WTiC in R3m by LDA (remark: doubtful: it includes the strain energy of another functional's geometry) → formation energy per atom -0.4 eV per atom
W6PtAl in Pm-3, +0.5% biaxial strain in the (001) plane by PBE → average volume per atom 16 Å^3/atom
MgCd₂Se₃ in P2₁, monoclinic by r²SCAN → average volume per atom 28 Å^3/atom
PbCd₆HgSe₈ in Pm, monoclinic, +1.5% (001) biaxial strain by LDA → E_strain 2.577 meV/atom, direction-averaged in-plane stress σip (positive for tension) 0.947 GPa
SrMnO₃ in Pm3̄m, cubic by r²SCAN (remark: not the ground state) → maximum local spin moment 2.717 μB [measured: ordered moment = 2.6 μB (for Mn, 77 K, neutron diffraction)]
Pb4ZnSe5 in I4/mmm by PBEsol → average volume per atom 27 Å^3/atom
InSe in P6₃/mmc, hexagonal, fixed InTe cell by HSE03 → calculated energy gap 0.0 eV [measured: unstrained InSe (hexagonal): band gap = 1.32 eV (30 K)]
GaAlN₂ in P3m1, trigonal, +0.8% (0001) biaxial strain by HSE06@PBE → calculated energy gap 4.0 eV
MnCoAl2 in P4/mmm by rVV10 → calculated energy gap 0.0 eV
YScIn2N4 in Fmmm, +1.5% uniaxial strain along [010] by PET-OMat-S (machine-learned potential) → average volume per atom 13 Å^3/atom
zinc-blende AlN, +2% axial strain along [001] at fixed cross-section by MEAM (force field) → E_strain 3.658 meV/atom, uniaxial stress (tension positive) 5.566 GPa
TiCoNi₂Al₄ in Pm, monoclinic, fixed TiCoNi₂Si₄ cell by rSCAN → density of electronic states g(E) within roughly 0.2 eV on either side of the Fermi level 0.536 states/eV per atom
CaMnSe2 in I41/amd by PBEsol → total magnetic moment per atom 0.0 μB per atom
Ge₂ZrSnO₆ in R3m, rhombohedral, (101̄0) plane strained biaxially by +2%, remaining dimensions unchanged by B3LYP → calculated lowest direct bandgap 4.186 eV
InAlSb₂ in P3m1, trigonal, -1.5% (0001) biaxial strain by PET-OMAD-S (machine-learned potential) → average volume per atom 31 Å^3/atom
Sr₂ZrTiO₆ in P4/mmm, tetragonal by PBEsol → calculated energy gap 1.8 eV